How well do first-principles methods describe SrTi(PO4)2 (C2/c)?

Volume: calculated: HSE06 hybrid DFT 13.11 Å³/atom; r2SCAN+rVV10 12.75 Å³/atom; DFT (PBEsol) 13.05 Å³/atom; SevenNet-0+D3(BJ) (machine-learned potential) 12.96 Å³/atom; r2SCAN meta-GGA 12.99 Å³/atom | measured: 12.90 Å³/atom (293 K, diffraction)
Density: calculated: r2SCAN meta-GGA 3.47 g/cm³; r2SCAN+rVV10 3.53 g/cm³; HSE06 hybrid DFT 3.43 g/cm³ | measured: 3.492 g/cm³ (single crystal, 298 K, X-ray density, single-crystal X-ray diffraction)